## CeCd11 [Pm-3m, cubic]
r²SCAN results
volume: 22.7 Å³/atom

## NbV4Ir5 [P4/mmm, tetragonal]
r²SCAN results
volume: 14.2 Å³/atom

## Ca2CrPt7P3 [I-4m2, tetragonal]
r²SCAN results
volume: 16.7 Å³/atom

## Sc3Ni8Cu [R3m, rhombohedral]
r²SCAN results
volume: 12.8 Å³/atom

## Ca3Ga3Si2 [Cmcm, orthorhombic]
r²SCAN results
volume: 22.6 Å³/atom

## Li3CeAs2 [P-3m1, trigonal]
r²SCAN results
volume: 18.8 Å³/atom

## CuCoBrCl3 [P1]
r2SCAN+U+rVV10 results
volume: 25.1 Å³/atom

## ScZr2Pt9 [P4/mmm, tetragonal]
r²SCAN results
volume: 16.1 Å³/atom

## C19H10ClNO4 [Cc]
r2SCAN+rVV10 results
volume: 10.1 Å³/atom

## La3PtTe2 [I4/mmm]
r2SCAN+rVV10 results
volume: 32.1 Å³/atom

## batisite (Na2BaTi2Si4O14) [Ima2, orthorhombic]
r²SCAN results
volume: 12.8 Å³/atom
measured: volume = 12.68 Å³/atom (diffraction)

## CePtBr6 [C2/m]
r2SCAN+rVV10 results
volume: 32.2 Å³/atom

## Sc4Ir2Ga [R-3m]
r²SCAN results
volume: 19.1 Å³/atom

## strontium nitride fluoride [R-3m, rhombohedral]
r²SCAN results
volume: 18.8 Å³/atom

## LaPd5Au2 [I4/mmm]
r²SCAN results
volume: 17.4 Å³/atom

## HgPuRuO6 [C2/c, monoclinic]
r2SCAN+U results
volume: 14.0 Å³/atom

## C30H18O6 [P-1, triclinic]
r2SCAN+rVV10 results
volume: 9.6 Å³/atom

## BaGa2 [Imma, orthorhombic]
r²SCAN results
volume: 25.8 Å³/atom

## HfTi4Cu [P4/mmm, tetragonal]
r²SCAN results
volume: 17.1 Å³/atom

## copper silver selenide [Cm, monoclinic]
r2SCAN+rVV10 results
volume: 20.1 Å³/atom
measured: AgCuSe (Pmmn): volume = 17.57 Å³/atom (diffraction)

## Na3Li3MnI8 [R-3m, rhombohedral]
r2SCAN+U+rVV10 results
volume: 30.9 Å³/atom

## ScZr2P3 [Pnma, orthorhombic]
r²SCAN results
volume: 18.6 Å³/atom

## Y3InGe [Fmm2, orthorhombic]
r²SCAN results
volume: 26.4 Å³/atom

## BaIr2Si9 [C2/c, monoclinic]
r²SCAN results
volume: 17.4 Å³/atom